According to DFT-r2SCAN, OsC$_{2}$ (space group Pmmn) has a density ρ of 10.54 g/cm^3, an average nearest-neighbour interatomic distance of 1.606 Å, a unit cell dimension a of 2.781 Å, a unit-cell edge length b of 4.145 Å and an average distance from the C site to its 3 nearest neighbors of 1.827 Å. At the DFT-PBE level, InGaAs2 (space group Cm) shows a density ρ of 5.212 g/cm^3, an average nearest-neighbour interatomic distance of 2.542 Å, a unit cell dimension a of 15.64 Å, a unit-cell edge length b of 4.207 Å, a unit-cell parameter c of 7.307 Å and a cell angle beta (conventional cell) of 117.6 deg. According to DFT-PBEsol, ZrOSe (space group I-4m2) has a density ρ of 5.199 g/cm^3, an average nearest-neighbour interatomic distance of 2.284 Å, a unit cell dimension a of 4.957 Å, a unit-cell parameter c of 9.684 Å and an average distance from the Se site to its 3 nearest neighbors of 2.517 Å. According to DFT-PBEsol, BiScO$_{3}$ (space group R3c) has a density ρ of 7.420 g/cm^3, an average nearest-neighbour interatomic distance of 2.106 Å, a unit cell dimension a of 5.718 Å, a unit-cell parameter c of 14.32 Å and an average distance from the Sc site to its 6 nearest neighbors of 2.117 Å. According to PBE+D3(BJ), Te (space group Pm$\bar{3}$m) (starting from the Pmma phase) has a density ρ of 6.828 g/cm^3, an average nearest-neighbour interatomic distance of 3.142 Å, a unit cell dimension a of 3.142 Å and a shortest Te–X distance (X any atom) of 3.142 Å. Measurements on Te (hcp) find a density of 6240 kg/m³. According to DFT-PBEsol, NaCl-type NaBr has a density ρ of 3.281 g/cm^3, an average nearest-neighbour interatomic distance of 2.964 Å, a unit cell dimension a of 5.928 Å and an average distance from the Br site to its 6 nearest neighbors of 2.964 Å. Experiment gives it a density of 3.2 g/cm³ (single crystal, 293 K) and a = 5.977 Å (NaCl structure, 299 K). According to DFT-PBEsol, CrP (space group Fm-3m) has a density ρ of 4.959 g/cm^3, an average nearest-neighbour interatomic distance of 2.404 Å, a unit cell dimension a of 4.808 Å and a shortest Cr–X distance (X any atom) of 2.404 Å. Measurements on CrP (Pnma) find a density of 5.49 g/cm³ (theoretical density). At the PBE+D3(BJ) level, TiS$_{2}$ (space group P$\bar{3}$m1) shows a density ρ of 3.461 g/cm^3, an average nearest-neighbour interatomic distance of 2.410 Å, a unit cell dimension a of 3.359 Å, a unit-cell parameter c of 5.498 Å and an average distance from the Ti site to its 6 nearest neighbors of 2.410 Å. In experiments on TiS2 (P-3m1), the density is 3.22 g/cm³ (293 K) and a = 3.4 Å (powder X-ray diffraction). At the DFT-PBE level, Cs2BiPO4 (space group C2) shows a density ρ of 4.947 g/cm^3, an average nearest-neighbour interatomic distance of 2.154 Å, a unit cell dimension a of 8.059 Å, a unit-cell parameter c of 5.619 Å, a cell angle beta (conventional cell) of 121.0 deg and an average distance from the P site to its 4 nearest neighbors of 1.863 Å. According to DFT-PBEsol, Ag$_{3}$InGa$_{2}$C$_{3}$ (space group P$\bar{6}$2m) has a density ρ of 7.173 g/cm^3, an average nearest-neighbour interatomic distance of 2.068 Å, a unit cell dimension a of 6.175 Å, a unit-cell parameter c of 4.303 Å and an average distance from the Ag site to its 18 nearest neighbors of 3.325 Å. According to DFT-PBE, SrRuNO2 (space group P4/mmm) has a density ρ of 6.260 g/cm^3, an average nearest-neighbour interatomic distance of 2.119 Å, a unit cell dimension a of 4.074 Å, a unit-cell parameter c of 3.751 Å and an average distance from the Ru site to its 6 nearest neighbors of 1.983 Å. According to DFT-r2SCAN, ordered SnS$_{0.2}$Se$_{0.8}$ (space group Immm) has a density ρ of 5.851 g/cm^3, an average nearest-neighbour interatomic distance of 2.971 Å, a unit cell dimension a of 4.226 Å, a unit-cell edge length b of 5.983 Å, a unit-cell parameter c of 21.13 Å and an average distance from the Sn site to its 6 nearest neighbors of 2.990 Å. According to DFT-r2SCAN, SrPb$_{3}$ (space group Pm$\bar{3}$m) ((001) in-plane biaxial strain of -3%) has a density ρ of 9.670 g/cm^3, an average nearest-neighbour interatomic distance of 3.435 Å, a shortest Pb nearest-neighbour distance of 3.435 Å, a largest Pb–ligand distance in the first coordination shell of 3.543 Å and a strain perpendicular to the (001) plane of 3.013 %. According to DFT-PBE, AlNO$_{4}$ (space group I$\bar{4}$) has a density ρ of 2.561 g/cm^3, an average nearest-neighbour interatomic distance of 1.451 Å, a unit cell dimension a of 4.576 Å, a unit-cell parameter c of 6.501 Å and an average distance from the N site to its 4 nearest neighbors of 1.383 Å. According to DFT-PBE, MnAl2B6 (space group R-3m) has a density ρ of 3.959 g/cm^3, an average nearest-neighbour interatomic distance of 1.913 Å, a unit cell dimension a of 5.142 Å, a unit-cell parameter c of 9.551 Å and an average distance from the Mn site to its 12 nearest neighbors of 2.337 Å. According to DFT-PBEsol, CsCl-type LuAu has a density ρ of 14.66 g/cm^3, an average nearest-neighbour interatomic distance of 3.014 Å, a unit cell dimension a of 3.480 Å and an average distance from the Lu site to its 8 nearest neighbors of 3.014 Å. When it is measured, a = 3.495 Å (diffraction). According to PBE+D3(BJ), GeSe$_{2}$ (space group P$\bar{3}$m1) has a density ρ of 5.740 g/cm^3, an average nearest-neighbour interatomic distance of 2.574 Å, a unit cell dimension a of 3.604 Å, a unit-cell parameter c of 5.928 Å and an average distance from the Ge site to its 6 nearest neighbors of 2.574 Å. When GeSe2 (layered, α-GeS2 type, P21/c) is measured, the density is 4.39 g/cm³. At the DFT-PBE level, ordered Mg$_{0.5}$Hg$_{1.5}$PbS$_{3}$ (space group P4/mmm) shows a density ρ of 7.379 g/cm^3, an average nearest-neighbour interatomic distance of 2.711 Å, a unit cell dimension a of 4.053 Å, a unit-cell parameter c of 16.89 Å and an average distance from the Hg site to its 6 nearest neighbors of 2.850 Å. According to DFT-PBE, NaH6SeO6F (space group R3) has a density ρ of 2.692 g/cm^3, an average nearest-neighbour interatomic distance of 1.186 Å, a unit cell dimension a of 6.028 Å, a unit-cell parameter c of 13.11 Å and an average distance from the Se site to its 6 nearest neighbors of 1.824 Å. According to DFT-PBE, CuInO$_{2}$ (space group P3m1) has a density ρ of 6.072 g/cm^3, an average nearest-neighbour interatomic distance of 2.086 Å, a unit cell dimension a of 3.477 Å, a unit-cell parameter c of 5.495 Å and an average distance from the In site to its 4 nearest neighbors of 2.141 Å. According to DFT-PBE, Ga$_{4}$Al$_{2}$P$_{3}$Sb$_{3}$ (space group P$\bar{4}$m2) has a density ρ of 4.350 g/cm^3, an average nearest-neighbour interatomic distance of 2.493 Å, a unit cell dimension a of 4.140 Å, a unit-cell parameter c of 17.62 Å and an average distance from the Sb site to its 4 nearest neighbors of 2.633 Å. At the DFT-r2SCAN level, Mg$_{2}$Co$_{3}$Fe$_{3}$C$_{2}$ (space group P$\bar{4}$m2) shows a density ρ of 6.131 g/cm^3, an average nearest-neighbour interatomic distance of 2.073 Å, a unit cell dimension a of 3.839 Å, a unit-cell parameter c of 7.664 Å and an average distance from the Fe site to its 2 nearest neighbors of 1.921 Å. At the rVV10 level, ordered NbSe$_{0.25}$Te$_{1.75}$ (space group Pm) shows a density ρ of 6.721 g/cm^3, an average nearest-neighbour interatomic distance of 2.776 Å, a unit cell dimension a of 6.427 Å, a unit-cell edge length b of 3.706 Å, a unit-cell parameter c of 13.94 Å and a cell angle beta (conventional cell) of 91.74 deg. According to DFT-PBE, GaIn3P2Sb2 (space group R3m) has a density ρ of 4.997 g/cm^3, an average nearest-neighbour interatomic distance of 2.647 Å, a unit cell dimension a of 4.376 Å, a unit-cell parameter c of 43.26 Å and an average distance from the In site to its 4 nearest neighbors of 2.717 Å.